Calculated properties

compound, space group, theory, result, observed
C9H12Cl2NO4P, "P-1, no. 2", DFT-HSE06, calculated Eg (direct) 3.45 eV; calculated E_gap with SO coupling 3.44 eV, -
low-temperature libethenite (Cu2HO5P), -, DFT-HSE06, calculated Eg (direct) 3.83 eV, Cu2HO5P (Pnnm): band gap = 3.2 eV (powder)
Mn2O8SrV2, "I4_1cd, no. 110", DFT-HSE06, calculated Eg (direct) 3.46 eV, -
CuF6Li2Ni, "P2_1/c, no. 14", r2SCAN+U, calculated Eg (direct) 2.93 eV, -